First-principles data

tetragonal In₂TiFCl₄ in P4/mmm was studied in SevenNet-l3i5 (machine-learned potential), where its Hill-averaged shear modulus G_H equals 9.48 GPa, its E_Hill equals 24.39 GPa, its stiffness matrix element C11 equals 24.83 GPa, its stiffness matrix element C12 equals 6.29 GPa, its stiffness matrix element C13 equals 14.78 GPa and its stiffness matrix element C33 equals 80.89 GPa.

monoclinic Pt₃SSe₃Te₂ in Cm was studied in rev-vdW-DF2, where its E_f equals -0.37 eV per atom.

YNbIr2Sb2 in Pmn21 was studied in DFT (PBEsol), where its theoretical minimum direct energy gap equals 1.013 eV.

tetragonal K₂HgSnSe₄ (potassium mercury tin selenide) in I4̄2m was studied in HSE06 hybrid DFT, where its cell volume per atom equals 29.6 Å³ per atom. Experimentally, it has a volume of 28.27 Å³/atom (diffraction).